First-principles data

CdSb2O4 (#60) by HSE06 hybrid DFT → calculated direct band gap 3.47 eV
BiSbBr6 (#149), (10-12) surface plane by optB86b-vdW → surface energy 0.22 J m-2
−2% strained Si(111) with a mixed 2:1 Cl/CN termination by our DFT code (LDA) (remark: counted from the hydrogen-terminated face) → surface stress change Δτ -0.0618 N/m
Lu5ScGa10O24 (C2) by HSE06 hybrid DFT → calculated direct band gap 4.71 eV
BaEuO2 (barium europium oxide) (#129) by the Hubbard-I limit (on PBEsol, with multiplets scaled to measurement) → f-ion oxidation state (Hubbard-I) 2
antimony sulfide (#164) by DFT (PBE) → enthalpy of formation -0.22 eV atom⁻¹ [experiment: Sb2S3 (amorphous, orange): formation enthalpy -36 kcal/mol (298 K)]
Nb6Mg3O9F2 (#164) by HSE06 with spin-orbit coupling → HSE06 band gap reduction due to spin-orbit coupling 0.00 eV
Li2ZrTe3 (C2/m), interstitial H by BEEF-vdW → E_b of one added H atom -0.88 eV, volume change on inserting one H atom -2.3 Å³, H-induced change in net cell magnetic moment (one atom added) 0.00 μB
WS2–MoS2 mixed crystal with 30% MoS2 and Nb impurities at a density of 10^20.7 cm⁻³ (growth conditions: 1000 °C, anion share 0.9) by VASP (PBEsol with hybrid band edges) → common logarithm of the number of holes per cubic centimeter 20.70, supersaturation Δμ 0.149 eV
cesium antimony chloride (#160) by r2SCAN+rVV10 → enthalpy of formation -1.71 eV atom⁻¹
Si: the Si(001) surface with 1 As, 1 Si and 2 H added, structure d46e4f by our DFT code (PBEsol) → energy difference ΔE with respect to the starting configuration -2.76 eV
CsLiMoO4 (I-4) by r2SCAN meta-GGA → ρ_calc 3.48 g/cm3, energy above the lowest-energy combination of other phases -22 meV atom⁻¹, atomisation energy per atom 5.08 eV atom⁻¹
ThCu2P2 (P-3m1) by r2SCAN meta-GGA → cell volume per atom 18.1 Å3/atom [experiment: volume 18.18 Å³/atom (diffraction)]
Pt2Al3 (P-3m1), interstitial H by r2SCAN meta-GGA → E_b of one added H atom -0.80 eV, volume change on inserting one H atom 2.7 Å³, H-induced change in net cell magnetic moment (one atom added) 0.00 μB
K2La6Te7 (potassium lanthanum telluride) (#225) by r2SCAN+rVV10 → ρ_calc 5.49 g/cm3, energy above the lowest-energy combination of other phases 160 meV atom⁻¹, atomisation energy per atom 4.54 eV atom⁻¹, total DOS at the Fermi energy 0.55 per eV per atom
ordered Hg0.5Cd0.5O (#166) by r2SCAN+rVV10 → calculated band-gap energy 0.87 eV